GFN1-xTB (tight binding) run on open-framework Si (Si24) finished: atomic volume = 24 Å3/atom; vs lab value: Si (Fd-3m): volume 20.02 Å³/atom (diffraction)
PET-MAD-S 1.6 (machine-learned potential) run on orthorhombic Pb2Zr2N3Cl3 in #25 (remark: doubtful: it relaxed to a cell whose proportions differ from the given one's by over 8%) finished: formation enthalpy = -0.8 eV/atom
PBE run on famatinite-type Cu3AsSe4, biaxially strained by +1.5% in the (100) plane, cell otherwise fixed finished: mean distance to the closest neighbouring atom = 2.446 Å, distance from selenium to the closest atom in its first coordination shell = 2.431 Å, longest Se bond length in the first coordination shell = 2.529 Å
PET-OMat-S (machine-learned potential) run on trigonal GaY2H9 in #164 (remark: without LO-TO splitting) finished: highest-frequency Γ mode without LO–TO splitting = 1816 1/cm
SevenNet-l3i5 (machine-learned potential) run on AgTa3O8 in Pmmn finished: atomic volume = 15 Å3/atom
r²SCAN run on tetragonal TiGeO4 in #113, fixed SnGeO4 cell finished: m_e* = 1.71 m_e
PBE run on orthorhombic ordered Sn0.125Ge0.875 in #25 finished: atomic volume = 25 Å3/atom
PBEsol run on rhombohedral Ru2Co2Ni in #160 finished: formation enthalpy = 0.2 eV/atom
PBEsol run on MoSn in P63mc finished: theoretical VBM–CBM gap = 0.0 eV
r²SCAN run on W3Ag in Pm-3m finished: atomic volume = 16 Å3/atom
MACE-MPA-0+D3(BJ) (machine-learned potential) run on beta-HfNBr finished: atomic volume = 19 Å3/atom; vs lab value: HfNBr (Pmmn): volume 21.12 Å³/atom (diffraction)
PBEsol run on orthorhombic PtSi, -1% uniaxial strain parallel to [100] finished: a-axis length = 5.529 Å, unit-cell parameter b = 3.621 Å, unit cell dimension c = 5.929 Å, ρ = 12.49 g/cc, mean distance to the closest neighbouring atom = 2.417 Å, distance from platinum to the closest atom in its first coordination shell = 2.417 Å; vs lab value: PtSi (Pnma): a = 5.577 Å (diffraction, on the paper's own axes); unstrained PtSi (Pnma): density 12.4 g/cm³ (300 K)